Task: estimate the EAM (force field) result for Ag2Al (#65) (uniaxial [010] strain of +1%, laterally clamped) (remark: doubtful: it relaxed to a cell whose proportions differ from the given one's by over 8%).
Answer: elastic strain energy 0.631 meV atom⁻¹ and uniaxial stress (tension positive) 1.163 GPa

Task: estimate the r²SCAN+SOC result for La2Cu2O5 (#55) ((001) biaxial strain, ε_∥ = +2.4%, ε_⊥ = 0).
Answer: average DOS within approximately ±0.4 eV of the Fermi level 0.242 states/eV per atom

Task: estimate the PBEsol result for In5GaP4Sb2 (Pm).
Answer: calculated bandgap 0.00 eV

Task: estimate the PBEsol result for Ag2Cu2CrTe4 (#12).
Answer: enthalpy of formation 0.01 eV per atom

Task: estimate the WC result for RuMo3 (#11).
Answer: calculated bandgap 0.00 eV
Experiment gives RuMo3 (A15, Pm-3n) a band gap of 0 eV (a metal, no gap).

Q: What does optB88-vdW give for Ta4Nb5 (P-3m1)?
A: The average DOS within approximately ±0.2 eV of the Fermi level is 1.424 states/eV per atom.

Task: estimate the PET-MAD-S 1.6 (machine-learned potential) result for K2CaTiSe4 (P2/m).
Answer: lowest optical-branch frequency at the BZ center (negative for an imaginary mode) -121.5 cm⁻¹

Task: estimate the PBEsol result for ordered Mg0.25Zn0.75S (#156).
Answer: lowest optical-branch frequency at the BZ center (negative for an imaginary mode) 48.80 cm⁻¹, average high-frequency dielectric constant 5.518, n_avg (long-wavelength limit, mean over directions) 2.349 and birefringence Δn (n_e − n_o) -0.019

Task: estimate the PET-OMAD-S (machine-learned potential) result for SnPb4S2Te3 (#107) (+0.8% equibiaxial strain in (001)).
Answer: elastic strain energy 1.463 meV atom⁻¹ and average in-plane stress (σ_xx + σ_yy)/2 (tensile > 0) 0.951 GPa

Task: estimate the revTPSS result for Mo2CuCo5 (#38) (remark: doubtful: it includes the strain energy of another functional's geometry).
Answer: enthalpy of formation 0.05 eV per atom

Q: What does PBEsol give for SrNb2O6 (P-31m) (at 7.5 GPa)?
A: The V/N is 13.2 A^3/atom.
In the lab, SrNb2O6 (P21/c) at ambient pressure shows a volume of 13.18 Å³/atom (diffraction).

Q: What does rVV10 give for naphthalene (C10H8) (at 1.5 GPa)?
A: The V/N is 8.4 A^3/atom.
In experiments on C10H8 (P21/c) at ambient pressure, the volume is 10.22 Å³/atom (173 K, diffraction).

Q: What does PBEsol give for Hf2ZrVO8 (#111) (remark: doubtful: two programs disagree under PBEsol)?
A: The reflectivity at 589 nm is 17.44 %, the n at 589 nm is 2.434 and the k at 193 nm is 1.389.

Q: What does r2SCAN give for V4C2InSn (#187)?
A: The bulk elastic modulus is 156 GPa.

Task: estimate the r2SCAN result for Ba3Bi2 (#167).
Answer: V/N 54.2 A^3/atom

Q: What does r2SCAN give for Sc2Pt8P (#123) (at 1.5 GPa)?
A: The average DOS within approximately ±0.4 eV of the Fermi level is 0.367 states/eV per atom.

Task: estimate the MACE-MPA-0 (machine-learned potential) result for Zn5Cu (#123) (remark: without LO-TO splitting).
Answer: highest-frequency Γ mode without LO–TO splitting 164 cm⁻¹

Task: estimate the PBEsol result for YSc3Sb3Te (#71) (Immm ordering, 42% unlike pairs).
Answer: V/N 25.5 A^3/atom

Q: What does HSE12s give for Ir2NiCu2Al5 (Cm)?
A: The calculated bandgap is 0.00 eV.

Task: estimate the r2SCAN result for LiAlTiSe4 (#82).
Answer: V/N 26.1 A^3/atom

Task: estimate the evGW0@r²SCAN result for CsNa2TaSe3O (#8) (at 3 GPa).
Answer: calculated E_g (direct) 4.835 eV

Task: estimate the r2SCAN result for WAu3 (#59).
Answer: V/N 16.9 A^3/atom

Task: estimate the PBEsol result for NaLiWO4 (I-4).
Answer: elastic stiffness c33 36.93 GPa, elastic stiffness c44 10.65 GPa, isotropic Poisson ratio (VRH) 0.379, longitudinal sound velocity v_l (polycrystalline) 3.198 km/s, S-wave velocity of the polycrystalline material 1.413 km/s and θ_D from the mean sound velocity 187.4 K

Task: estimate the OFR2 result for U2Nb (P6/mmm).
Answer: V/N 18.6 A^3/atom

Q: What does PBEsol+SOC give for HfCo2Ga (Fm-3m)?
A: The magnetization M is 0.24 Bohr magnetons per atom.
Experimentally, it has a saturation moment per atom of 0.15 μB.

Q: What does M06-SX give for BeZnSe2 (#9) (remark: doubtful: it includes the strain energy of another functional's geometry)?
A: The configurational energy (Cm ordering taken as zero) is -0.013 meV atom⁻¹.

Task: estimate the HISS result for C4H4O2 (#4) (remark: doubtful).
Answer: m_h* (harmonic average over directions) 2.088 m₀

Q: What does mBJ give for SrHOF (#186) (shear strain of +4.5% between the [1-100] and [11-20] directions)?
A: The electron effective mass m* is 0.61 m₀.

Q: What does HISS give for CoCu2Al4 (C2/m) (+3% biaxial strain in the (001) plane)?
A: The V/N is 13.4 A^3/atom.

Q: What does r2SCAN give for TiRhCoCd (I-4m2) (on the lattice of TiRhCoIn)?
A: The average DOS within approximately ±0.4 eV of the Fermi level is 0.413 states/eV per atom.

Task: estimate the mBEEF result for Nb2MnTe4 (#12) (magnetic configuration: parallel).
Answer: max. atomic spin moment m_s 4.110 μB

Task: estimate the PBEsol result for SrMg2Zn2 (#139).
Answer: lowest optical-branch frequency at the BZ center (negative for an imaginary mode) 97.91 cm⁻¹